DFT results

Task: estimate the TPSS result for eitelite Na2MgC2O6.
Answer: calculated smallest direct gap 4.801 eV

Task: estimate the r²SCAN result for LaRuRh in Imma.
Answer: density 10.06 g/cm³, mean distance to the nearest neighbour 2.750 Å, lattice constant a 4.933 Å, lattice constant b 5.566 Å, lattice constant c 8.249 Å and mean distance from the Ru site to its 6 nearest neighbours 2.673 Å

Q: What does r²SCAN give for Al2SiS in I-42d?
A: The lattice constant a is 5.539 Å, the lattice constant c is 11.25 Å, the density is 2.196 g/cm³, the mean distance to the nearest neighbour is 2.406 Å, the shortest distance from S to its first shell of neighbours is 2.420 Å and the longest distance from S to its first shell of neighbours is 2.420 Å.

Task: estimate the r²SCAN result for Ti3GaAl2 in Cmmm.
Answer: formation energy -0.48 eV per atom

Task: estimate the LDA result for BSb in P42/mnm.
Answer: volume 18.2 Å³ per atom

Q: What does LDA give for Ta3NbCo4Si4 in P-43m?
A: The hole mass (harmonic mean over directions) is 0.604 m_e, the shear modulus (Hill average) is 122.0 GPa, the Young's modulus (Hill average) is 310.5 GPa, the highest zone-centre vibration of the computed cell is 382.4 cm⁻¹, the energy of mixing from NbCoSi and TaCoSi in the F-43m structure is -0.210 meV/atom and the Poisson's ratio (Hill average) is 0.273.

Task: estimate the r²SCAN result for Ge3TiO8 in Pmmm.
Answer: volume 9.6 Å³ per atom

Q: What does r²SCAN give for Cu2InAlOSe3 in P1?
A: The volume is 19.8 Å³ per atom.

Task: estimate the r²SCAN result for WIr3 in Pm-3m.
Answer: density of states within about 0.2 eV of the Fermi level 0.662 states/eV per atom, mean Fermi velocity 4.757 10⁵ m/s, Drude plasma energy (mean over directions) 5.786 eV and resistivity times mean free path, ρλ (mean over directions) 8.579 10⁻¹⁶ Ω m²

Task: estimate the B3LYP result for tetradymite (Bi2Te2S) in R-3m.
Answer: calculated band gap 1.15 eV
Experimentally, Bi2Te2S (R-3m) has a band gap of 0.22 eV (polycrystal, from the Seebeck coefficient against temperature).

Task: estimate the SCAN0 result for Ge2N2O in Imm2 (+1.6% (001) biaxial strain, out-of-plane dimension fixed).
Answer: calculated band gap 4.83 eV

Task: estimate the GGA-PBEsol result for ordered Ge0.2Si0.8C in I-4.
Answer: bulk modulus 214 GPa

Q: What does GGA-PBEsol give for SrIn4AgPd2 in Immm?
A: The bulk modulus is 73 GPa.

Q: What does PET-MAD-S 1.6 (machine-learned potential) give for CdHgBe2Te4 in P3m1?
A: The formation energy is -0.34 eV per atom.

Q: What does GGA-PBEsol give for FeSeS in Pmn21 (+0.75% shear strain between [010] and [001])?
A: The energy relative to the unstrained cell is 0.364 meV/atom and the shear stress is 1.081 GPa.

Task: estimate the rSCAN result for 2H delafossite AuAlO2 (remark: doubtful: it includes the strain energy of another functional's geometry).
Answer: formation energy -2.07 eV per atom

Q: What does GGA-PBEsol give for Sc3HfCu2 in P4/mmm?
A: The lowest optical phonon at the zone centre (negative if imaginary) is 80.86 cm⁻¹, the resistivity from phonons at 300 K (in the basal plane) is 37.23 μΩ cm, the resistivity from phonons at 300 K (along c) is 63.55 μΩ cm, the electron-phonon coupling constant λ is 0.501 and the electrons' mean free path at 300 K is 3.297 nm.

Q: What does GGA-PBEsol give for Zn2AlBiO6 in R3 (-3% biaxial strain in the (11-20) plane)?
A: The energy relative to the unstrained cell is 16.79 meV/atom and the mean in-plane stress, positive in tension is -8.652 GPa.

Q: What does LDA give for ScTiCu in P4/nmm?
A: The density of states within about 0.2 eV of the Fermi level is 1.336 states/eV per atom.

Q: What does GGA-PBEsol give for HfZr5Al3N3 in Cm?
A: The elastic Debye temperature is 517.7 K.

Q: What does HSE give for LuCuO2 in R-3m (biaxial ε_∥ = -1%, (10-10) plane)?
A: The calculated smallest direct gap is 4.052 eV, the energy relative to the unstrained cell is 2.683 meV/atom and the mean in-plane stress, positive in tension is -2.963 GPa.

Q: What does DD-RSH-CAM give for Cs2BaCd2Se4 in C2/m (uniaxially strained by +1.2% along [100])?
A: The calculated smallest direct gap is 3.121 eV.

Task: estimate the PET-OMAD-S+D3(BJ) (machine-learned potential) result for tetragonal PbTiO3 in P4mm (remark: doubtful: it relaxed to a cell whose proportions differ from the given one's by over 8%).
Answer: volume 12.1 Å³ per atom
Experimentally, it has a volume of 12.66 Å³/atom (90 K, diffraction).

Q: What does PBE0-1/3+SOC give for RbIO3 in Pmn2_1 (same cell size and shape as CsIO3) (remark: without LO-TO splitting)?
A: The highest zone-center phonon is 849 cm⁻¹.